DFT results

Formula	Space group	System	Functional	Remark	Result	expt.
wolframite-type ScNbO4	P2/c	(001) surface, 5.1 Å film	PBE	-	ionisation energy 6.86 eV	-
cubic ZrNi5	F-43m	Co dopant on a Ni site (Co_{Ni}) (16-fold site), 1/20 substitution	r2SCAN	-	largest atomic spin magnetic moment 1.836 μB	-
rhombohedral FePt2Ni4	R-3m	-	SevenNet-l3i5 (machine-learned potential)	-	GH 67.17 GPa; aggregate Young's modulus Y (VRH) 184.8 GPa; stiffness matrix element C11 372.4 GPa; stiffness matrix element C12 210.8 GPa; stiffness matrix element C13 173.2 GPa; stiffness matrix element C33 377.1 GPa	-
monoclinic Ge4Si3C	Cm	(010) slab, d_slab = 9.4 Å	PET-OMat-S (machine-learned potential)	-	E_surf 0.80 J/m²	-
HfSn3Ge2Si2O16	C2	-	SevenNet-l3i5 (machine-learned potential)	-	formation enthalpy -2.03 eV atom⁻¹	-
orthorhombic In3PAs2	Imm2	-	WC	doubtful: the gap is so narrow that the bands may be crossed or inverted	calculated Eg (direct) 0.027 eV	In3PAs2 (alloy, F-43m): band gap 0.7 eV (0 K, transmission edge and photoluminescence)
tetragonal WO3	P4/nmm	-	PBE	-	calculated largest gap near EF 0.586 eV; calculated electronic gap between occupied and empty levels 0.586 eV	WO3 (P21/c): band gap 2.7 eV (indirect)
InP	-	(110) slab, d_slab = 14.5 Å	PBE0@PBE	-	calculated E_gap 2.31 eV	bulk InP (zinc blende, F-43m): band gap 1.34 eV (300 K)
MgCdSe2	P3m1	P substituting for Se (next to 1 Cd and 3 Mg), 25% P	PBE+D3(BJ)	doubtful	net spin magnetic moment per cell 0.255 μB; largest atomic spin magnetic moment 0.124 μB	-
Ge4Si	C2/m	(100) surface, 11.5 Å film, hydrogen-capped	HSE06@PBE	-	calculated Eg (direct) 1.768 eV	Si0.2Ge0.8 (hexagonal (lonsdaleite, 2H) random alloy, P63/mmc): band gap 0.57 eV (nanostructure, 4 K, photoluminescence)
1T-SnSe2	-	2D slab, number of layers: 1	HSE06@PBE	-	E_vac − E_CBM 5.03 eV	SnSe2 (P-3m1): electron affinity 5.18 eV (n-type)
tetragonal RuNiAl3	I4mm	(110) slab, d_slab = 6.5 Å	PBE	-	density of electronic states g(E) within roughly 0.2 eV on either side of the Fermi level 0.482 states/eV per atom	-
orthorhombic ScPdSb	Imm2	neutral Sb vacancy (V_{Sb}), (110) biaxial strain ε = +0.75% (indexed on the ordered crystal's axes), 24 atoms per cell, elemental reference states	PBEsol	-	defect formation energy 4.29 eV	-
tetragonal NaLiAsPN4	I-4	S dopant on a N site (S_{N}), 1/16 substitution	r2SCAN	-	largest atomic spin magnetic moment 0.164 μB	-
orthorhombic NbTi3Si4	Pmmm	neutral Ti antisite on the Nb site (Ti_{Nb}), +1% biaxial epitaxial strain on (001) (ordered-phase indexing), 32-atom simulation cell	PBE	-	density of electronic states g(E) within roughly 0.4 eV on either side of the Fermi level 0.616 states/eV per atom	-
NbO2	P63/mmc	sheet, 4 layers	PBE	-	density of electronic states g(E) within roughly 0.2 eV on either side of the Fermi level 0.724 states/eV per atom	-
MoReSe4	C2/m	-	PET-OMat-S (machine-learned potential)	doubtful: it includes the strain energy of another functional's geometry	formation enthalpy -0.40 eV atom⁻¹	-
tetrataenite (NiFe)	-	(101) slab, d_slab = 4.1 Å	PBE	-	magnetic moment per atom 1.82 Bohr magnetons per atom	-
TiTaAl4	Amm2	(010) surface, 3.9 Å film	r2SCAN	-	E_surf 1.97 J/m²	-
TaRhCo2	P4/mmm	neutral Rh vacancy, 32-atom cell, from the pure elements	AM05	doubtful: it includes the strain energy of another functional's geometry	defect formation energy 3.22 eV	-
B33 ZrNi	-	(010) slab, d_slab = 15.0 Å	PBE	-	mean nearest-neighbour distance 2.644 angstrom; distance between the top and bottom atomic planes of the slab 12.64 angstrom; separation of the closest pair of atoms 2.600 angstrom	-
anatase-type ZrO2	-	(110) slab, d_slab = 4.2 Å	LDA	-	mean nearest-neighbour distance 1.944 angstrom; distance between the top and bottom atomic planes of the slab 2.872 angstrom; separation of the closest pair of atoms 1.904 angstrom	-
tetragonal Ba2SrSn3O9	P4/mmm	vanadium dopant on a Sn site (site 1 of 2), 1/6 substitution	PBEsol	doubtful: the moment doesn't fit the electron count, so bands are partly filled on this k-mesh	net spin magnetic moment per cell 0.877 μB; largest atomic spin magnetic moment 0.824 μB	-
PdNb2Se3S3	-	2D slab	PBEsol	-	density of electronic states g(E) within roughly 0.4 eV on either side of the Fermi level 0.199 states/eV per atom; alloy formation energy referenced to the corresponding PdNb2S6 and PdNb2Se6 sheets -3.801 meV atom⁻¹	-